Calculated properties

1. B3 AlSb: rSCAN K0 56 GPa [measured: bulk modulus 59.4 GPa (300 K)]
2. wurtzite ZnTe (P63mc): DFT (PBE) (remark: without LO-TO splitting) top zone-centre optical mode 170 cm^-1 [measured: ZnTe (zinc blende, F-43m): highest zone-centre phonon 177 cm⁻¹ (single crystal, 300 K, off-resonance Raman)]
3. CoNi3Si8 (R-3m), uniaxial [100] strain of -1%: DFT-LDA lattice parameter a 3.747 Å, unit cell dimension c 36.98 Å, mass per unit volume 5.059 g cm⁻³, average distance from each atom to its closest neighbor 2.283 Å, shortest center-to-vertex distance in the Si coordination polyhedron 2.254 Å, distance from Si to its farthest first-shell neighbor 2.659 Å
4. B2NP (R3m), (0001) plane strained biaxially by +2%, remaining dimensions unchanged: PET-MAD-S 1.6 (machine-learned potential) min. optical phonon freq. at Γ (imag. as negative) 312.1 cm^-1
5. Ga2AlAs3 (P3m1), ε_biax = +3% in the (0001) plane: GFN1-xTB (tight binding) (remark: without LO-TO splitting) top zone-centre optical mode 320 cm^-1
6. coccinite (HgI2): DFT-LDA computed bandgap energy 0.99 eV [measured: band gap 2.13 eV]
7. trigonal Se, ε_biax = +1.6% in the (0001) plane: PBE+D3(BJ) (remark: doubtful) mean electronic dielectric constant ε∞ 18.76, directionally averaged long-wavelength refractive index 4.332 [measured: unstrained Se (P3121): electronic permittivity 8 (in the basal plane, 298 K, crystalline); unstrained Se (trigonal, P3121): refractive index 2.737 (single crystal, at 1150 nm, in the basal plane, 296 K)]
8. BeO (P42/mnm): HSE06@PBE computed bandgap energy 9.07 eV [measured: BeO (wurtzite, P63mc): band gap 10.63 eV (77 K, direct)]
9. MnFe4 (I4/mmm), +1% biaxial strain in the (001) plane: SCAN computed bandgap energy 0.00 eV
10. In2GaAlO6 (Cm), ε_biax = -2% in the (001) plane: DFT (r2SCAN) volume per atom 11.4 Å^3/atom
11. Cd2MoC2 (Imm2): WC DOS within ~0.2 eV of EF 0.269 states/eV per atom
12. Au2In (P6_3/mmc): PET-OMat-S (machine-learned potential) (remark: without LO-TO splitting) top zone-centre optical mode 134 cm^-1
13. Zr3NbN4 (Cmmm): DFT (r2SCAN) computed bandgap energy 0.00 eV
14. Hf2WVO8 (Cmmm): DFT (PBEsol) DOS within ~0.4 eV of EF 0.496 states/eV per atom, spin polarization ratio near the Fermi energy 58.71 %, maximum spin magnetic moment on a single atom 1.691 Bohr magnetons
15. Y2NbTe2S (P-3m1): SCAN (remark: doubtful: it includes the strain energy of another functional's geometry) ΔEf -1.13 eV/atom
16. 2H-InCuO2, at a pressure of 3 GPa: DFT (PBE) volume per atom 13.9 Å^3/atom [measured: InCuO2 (R-3m) at ambient pressure: volume 13.60 Å³/atom (diffraction)]
17. normal spinel Mg2SnO4 (Fd-3m): DFT (r2SCAN) (remark: without LO-TO splitting) top zone-centre optical mode 729 cm^-1
18. TaNb2HfC3 (R3m): DFT (PBE) volume per atom 12.9 Å^3/atom
19. ordered Sc0.8Al0.2N (C2/m): DFT (PBE) (remark: doubtful: the gap is so narrow that the bands may be inverted) average electron effective mass 0.27 mₑ
20. CaCu5-type YCu5, ε_biax = -1.5% in the (0001) plane: DFT (r2SCAN) volume per atom 14.3 Å^3/atom [measured: unstrained YCu5 (P6/mmm): volume 14.81 Å³/atom (diffraction)]
21. In3GaSe3S (P3m1), at 8 GPa: r2SCAN+rVV10 volume per atom 23.4 Å^3/atom
22. WMoSeTe3 (P3m1), ε_biax = -0.5% in the (0001) plane: HSE06@PBE (remark: doubtful: the step to a band edge, which was taken from another method's bands, may not hold here) computed bandgap energy 1.07 eV
23. In2Ga4As5Sb (P3m1), uniaxial [11-20] strain of -2%: DFT (PBE) computed bandgap energy 0.00 eV
24. CaBi2V2O9 (Aea2): DFT (r2SCAN) maximum spin magnetic moment on a single atom 0.000 Bohr magnetons